Simulation summary

Al6GaP4As3 [R3m], (0001) biaxial strain, ε = -1.6%; PBEsol; theoretical smallest direct gap: 1.766 eV
Zr2TiSn2Se10 [P3m1]; HSE03; theoretical smallest direct gap: 0.838 eV
CaMnF6 [P312]; PBEsol; magnetic moment: 0.38 μB per atom
FePdS2 [P-6m2], at p = 16 GPa; HISS (remark: doubtful); magnetic moment: 0.72 μB per atom
Ba3Sn2Ge2 [Immm]; r2SCAN; formation energy: -0.66 eV per atom
Ti3NbCu2 [P4/mmm]; PBEsol (remark: without LO-TO splitting); highest zone-center phonon: 260 cm⁻¹
Hf2Cr2AlC3 [P6_3/mmc]; MACE-MPA-0 (machine-learned potential) (remark: without LO-TO splitting); highest zone-center phonon: 581 cm⁻¹
C2H3InClN [P2_1/m], at p = 0.5 GPa; optB86b-vdW; electron effective mass: 0.08 electron masses
ilmenite-type CaSnO3; HSE06; volume: 13.4 Å³ per atom; vs experiment: volume 13.29 Å³/atom (diffraction)
Zr6SiGe5 [C2]; MS2 (remark: doubtful: it includes the strain energy of another functional's geometry); formation energy: -0.90 eV per atom
TiCoIrPt [P4_222]; r2SCAN; density: 14.28 g/cm³; mean distance to the nearest neighbour: 2.590 Å; lattice constant a: 6.343 Å; lattice constant c: 5.713 Å; mean distance from the Pt site to its 8 nearest neighbours: 2.697 Å
TaZrW2C4 [P2/m]; PET-OMAD-S (machine-learned potential); lowest optical phonon at the zone centre (negative if imaginary): -123.2 cm⁻¹
Rh5TlAl4 [P4/mmm], strained +1.2% in shear between [100] and [001]; r2SCAN; theoretical band gap: 0.00 eV
In7P2As3Sb2 [R3m]; PET-MAD-S 1.6+D3(BJ) (machine-learned potential); formation energy: -0.29 eV per atom
CaAl2S4 [I422]; HSE06; theoretical smallest direct gap: 4.768 eV; vs experiment: CaAl2S4 (Fddd): optical gap 4.83 eV (at 13 K, by optical absorption, on a single crystal)
CoPt4Fe3 [I4/mmm]; r2SCAN (remark: not the ground state); volume: 13.8 Å³ per atom